First-principles data

Gd2MoO5 in P42/m
functional: r2SCAN meta-GGA
magnetization M: 0.00 Bohr magnetons per atom

Sr4S3 in R-3m
functional: r2SCAN meta-GGA
heat of formation: -1.98 eV per atom

La4NiTi2N7 in I4mm
functional: r2SCAN meta-GGA
D_calc: 6.22 g/cm3
signed distance to the hull of all other phases (positive above): 44 meV per atom
atomisation energy per atom: 6.01 eV per atom

AgNiO3 in Cmmm
functional: r2SCAN meta-GGA
D_calc: 6.89 g/cm3
signed distance to the hull of all other phases (positive above): 87 meV per atom
atomisation energy per atom: 3.77 eV per atom
D(E_F): 0.25 per eV per atom

Sr2Ag2O3 in Fdd2
functional: HSE06 hybrid DFT
heat of formation: -1.61 eV per atom

YCu5S4 in P-31m
functional: r2SCAN+rVV10
volume per atom: 16.6 Å3/atom

ThC in P-3m1
functional: r2SCAN meta-GGA
heat of formation: -0.38 eV per atom
experiment: ThC (face-centred cubic, Fm-3m): formation enthalpy = -123.8 kJ/mol (298 K)

BaPt5In2 in Pna21
functional: r2SCAN meta-GGA
D_calc: 13.57 g/cm3
signed distance to the hull of all other phases (positive above): 130 meV per atom
atomisation energy per atom: 4.96 eV per atom
D(E_F): 0.51 per eV per atom

GeTe in R3m
functional: vdW-DF-cx
volume per atom: 28.3 Å3/atom
experiment: GeTe (Fm-3m): volume = 27.27 Å³/atom (diffraction)

CrRu3Si3 in Pnma
functional: r2SCAN meta-GGA
volume per atom: 12.6 Å3/atom

MnFe2Ir in P4/mmm
functional: r2SCAN meta-GGA
heat of formation: -0.19 eV per atom

SrGaS3 in C2
functional: r2SCAN meta-GGA
signed distance to the hull of all other phases (positive above): 35 meV per atom

TiSi3 in I4/mmm
functional: r2SCAN meta-GGA
calculated energy gap: 0.00 eV

LaMnFeCrN4 in P31, spin-unpolarized
functional: r2SCAN meta-GGA
D_calc: 6.44 g/cm3
atomisation energy per atom: 4.80 eV per atom
D(E_F): 0.819 per eV per atom

LiMgSc5V2N8 in P2/m
functional: r2SCAN+DMFT at 600 K with a fixed double counting, paramagnetic
DMFT spectral gap in the paramagnetic state: 0.0 eV
highest DMFT-calculated instantaneous local moment along the quantization axis: 1.90 μ_B
maximum single-axis long-lived local moment of the paramagnetic phase from DMFT: 0.78 μ_B

BaVRuH6 in Cc
functional: r2SCANh
calculated minimum direct band gap: 1.94 eV
D_calc: 4.69 g/cm3
signed distance to the hull of all other phases (positive above): 34 meV per atom